With AM05, we obtain for AlBP2 (R3m) (at 4.5 GPa) a V/N of 15.4 Å³ per atom.

With PET-OMAD-S (machine-learned potential), we obtain for a sheet of HfPtSe2Te2 (-0.75% biaxial strain in its plane) a strain energy per atom of 0.949 meV atom⁻¹ and a mean normal membrane stress (tension positive) of -0.528 N/m.

With GGA-PBE, we obtain for Ga2PSb (P3m1) (+1% biaxial strain in the (0001) plane) an εzz (z normal to the (0001) plane) of -0.342 %.

Calculations on CuInSSe (Cc) with SevenNet-0 (machine-learned potential) yield a K0 of 52 GPa.

Calculations on AlScTa2O8 (P2) with GGA-PBEsol yield a volumetric mass density of 7.178 g/cc, a ⟨dNN⟩ of 1.929 Å, a lattice parameter a of 4.655 Å, a b-axis length of 5.586 Å, a c-axis length of 4.998 Å and an angle between the a and c axes of the conventional cell of 90.06 degrees.

Calculations on IrAg2CuAl2 (P-4m2) (at 4 GPa) with GGA-PBEsol yield a lattice parameter a of 4.328 Å, a c-axis length of 5.423 Å, a volumetric mass density of 8.592 g/cc, a ⟨dNN⟩ of 2.464 Å, a minimum distance from Ag to its nearest neighbors of 2.452 Å and a longest Ag–neighbour distance in the first coordination sphere of 2.763 Å.

Calculations on InAl3O6 (Cm) with GGA-PBE yield a CBM effective mass of 0.34 mₑ.

With revPBE, we obtain for HfTiS4 (P-4m2) (at 16 GPa) a V/N of 17.3 Å³ per atom.

Calculations on Sr3PCl3 (Pm-3m) with GGA-PBEsol (remark: without LO-TO splitting) yield a highest-frequency Γ mode without LO–TO splitting of 226 cm^-1.

With r²SCAN, we obtain for zinc-blende SiGe (F-43m) a V/N of 21.4 Å³ per atom.

Calculations on Ga2SeS (R3m) (at 6 GPa) with PBE+D3(BJ) yield a lattice parameter a of 3.593 Å, a c-axis length of 22.00 Å, a volumetric mass density of 5.072 g/cc, a ⟨dNN⟩ of 2.372 Å and a mean bond length between the Ga site and its 4 nearest neighbours of 2.381 Å.

With GGA-PBEsol, we obtain for MgLi2P (Pnma) a V/N of 16.5 Å³ per atom.

Calculations on PbSrSn2O6 (Fm-3m) with GGA-PBE yield a V/N of 13.9 Å³ per atom.

With DFT-LDA, we obtain for Zn2SnGeO6 (R3) (uniaxially strained by +2% along [0001]) (remark: doubtful) a harmonic average of the effective mass of holes over crystal directions of 2.215 mₑ.

With GGA-PBEsol, we obtain for SrFePt (Imma) (uniaxially strained by +2.4% along [100]) a net spin moment of 0.88 μB per atom.

Calculations on Al4P2AsSb (P-42m) (uniaxially strained by -3.6% along [110]) with GFN1-xTB (tight binding) yield a strain energy per atom of 8.510 meV atom⁻¹ and a stress along the uniaxial loading direction (positive for tension) of -3.576 GPa.

With GGA-PBE, we obtain for Mo2Ti2CN3 (Pmm2) a ΔEf of -0.83 eV/atom.

With optB88-vdW, we obtain for PbSiGe2 (P-4m2) an elastic stiffness c33 of 72.36 GPa, an elastic stiffness c44 of 33.52 GPa, a Poisson's ratio (Voigt–Reuss–Hill average) of 0.261, a polycrystalline longitudinal sound velocity of 3.815 km/s, a vt (polycrystal) of 2.168 km/s and a Debye characteristic temperature from elastic data of 237.0 K.

Calculations on Ba (Im-3m) with GGA-PBEsol yield a V/N of 58.1 Å³ per atom. As measured, Ba (Im-3m) has a volume of 62.50 Å³/atom (5 K, diffraction).

Calculations on Mo2S3Te (P-6m2) (ordered, space group P3m1, 15% unlike pairs) with DFT-LDA (remark: doubtful: it includes the strain energy of another functional's geometry) yield an energy difference ΔE with respect to the P3m1 arrangement having 20% dissimilar-atom pairs of 7.505 meV atom⁻¹.

With HSE06@PBE, we obtain for Ba2ZrSnO6 (Fm-3m) (under biaxial strain of +2% in the (001) plane, other dimensions fixed) a theoretical band gap Eg of 5.02 eV. Experimentally, unstrained BaZr0.5Sn0.5O3 (alloy, Pm-3m) has a band gap of 4.2 eV (UV-vis diffuse reflectance at room temperature).

With SevenNet-0+D3(BJ) (machine-learned potential), we obtain for In2Ga3AlN6 (P3m1) a ΔEf of -0.50 eV/atom.

Calculations on h-BN (P63/mmc) (-2.4% uniaxial strain along [11-20], other dimensions held) with rev-vdW-DF2 yield a theoretical band gap Eg of 3.57 eV. As measured, unstrained BN (hexagonal (α-BN), P63/mmc) has a band gap of 6.0 eV (approximate).

Calculations on Li2NbSe2 (P-4m2) (ordered, space group P-4m2, 100% unlike pairs) with GGA-PBEsol yield a V/N of 20.7 Å³ per atom.

With GGA-PBEsol, we obtain for MgCd5Se5Te (Cm) a V/N of 28.8 Å³ per atom.

Calculations on Ga4Al2SbPAs4 (C2) with GGA-PBEsol yield a theoretical lowest direct bandgap of 0.566 eV.

Calculations on AlVRe2 (F-43m) (+1.5% uniaxial strain along [001]) with GGA-PBEsol yield a volumetric mass density of 13.31 g/cc, a ⟨dNN⟩ of 2.633 Å, a minimum distance from Al to its nearest neighbors of 2.633 Å, a longest Al–neighbour distance in the first coordination sphere of 2.633 Å and an average lateral strain of -0.637 %.

Calculations on TaVWN3 (Amm2) (uniaxially strained by -2.4% along [001]) with GGA-PBEsol yield a V/N of 9.6 Å³ per atom.

Calculations on YScAlN3 (Imm2) (uniaxially strained by +1.2% along [001]) with r²SCAN yield a CBM effective mass of 0.33 mₑ.

With MACE-MPA-0 (machine-learned potential), we obtain for GeSb2Te4 (I-4m2) (remark: doubtful: it includes the strain energy of another functional's geometry) a relative energy E_rel (reference: R-3m structure) of -22.82 meV atom⁻¹.

With SevenNet-l3i5+D3(BJ) (machine-learned potential), we obtain for PbSi5N8 (R-3m) a Hill shear modulus of 164.0 GPa, a VRH-averaged elastic modulus E of 398.4 GPa, an elastic stiffness c11 of 508.5 GPa, an elastic stiffness c12 of 154.2 GPa, an elastic stiffness c13 of 110.0 GPa and an elastic stiffness c33 of 366.4 GPa.

Calculations on PbSi2N4 (Pm) with WC (remark: doubtful) yield a harmonic average of the effective mass of holes over crystal directions of 1.875 mₑ.